| formula | symmetry | system | functional | result | lab value |
|---|---|---|---|---|---|
| Fe7Ni3Rh4 | No. 6 | - | DFT-PBEsol | magnetic moment 1.45 μB per atom | - |
| Cu3ScSe3 | No. 148 | at 15 GPa | DFT-PBEsol | hole effective mass mh* harmonically averaged over directions 0.284 m_0 | - |
| MoN8Nb7 | No. 25 | (010) plane strained biaxially by -0.8% | DFT-PBE | first-shell N bond distance (max.) 2.229 angstrom; out-of-plane strain normal to (010) 0.466 % | - |
| monoclinic Ge2In2O7 | - | - | GW (G0W0@PBE) | theoretical minimum direct band gap 3.663 eV | band gap 4.43 eV |
| HgSSe2TeZn3 | No. 6 | - | DFT-PBE | theoretical bandgap energy 0.00 eV | - |
| Ga2S2Se | No. 164 | at 0.5 GPa | rVV10 | volume per atom 23.2 Å^3/atom | - |
| hcp Al | - | starting from hexagonal close packing | DFT-PBE | bulk modulus K 74 GPa | Al (Fm-3m): bulk modulus 70 GPa |
| Heusler FeCo2Ge | Fm-3m | - | DFT (LDA) | magnetic moment 1.33 μB per atom | saturation moment per atom 1.43 μB (L2_1) |
| CsFLaN | No. 160 | uniaxial strain ∥ [11-20]: -3% | HSE06@PBE | theoretical minimum direct band gap 2.456 eV | - |
| CdPbTe2 | No. 156 | - | DFT-PBE | electron effective mass m* 0.33 m_0 | - |
| CuIn2Sn2 | No. 15 | (100) plane strained biaxially by +0.5% | DFT-PBEsol | N(E) within ~0.2 eV of EF 0.411 states/eV per atom; average in-plane stress (tensile positive) 0.526 GPa | - |
| In2PSb | No. 156 | - | SevenNet-l3i5 (machine-learned potential) | volume per atom 31.6 Å^3/atom | - |
| antifluorite Rb2Te | Fm-3m | - | DFT-PBE | volume per atom 53.0 Å^3/atom | - |
| AsBrCuGa | No. 24 | uniaxial strain ∥ [100]: -2.25% | PW91 | volume per atom 25.0 Å^3/atom | - |
| Au2BaMn | No. 123 | - | DFT-PBEsol | N(E) within ~0.2 eV of EF 0.663 states/eV per atom; average Fermi velocity 4.821 10⁵ m/s; spin polarization ratio near the Fermi energy -42.84 %; max. atomic spin moment ms 3.962 μB | - |
| FeNi2 | No. 63 | - | DFT-PBEsol | magnetic moment 1.30 μB per atom | FeNi2 (alloy, Fm-3m): saturation moment per atom 1.444 μB (2 K, SQUID) |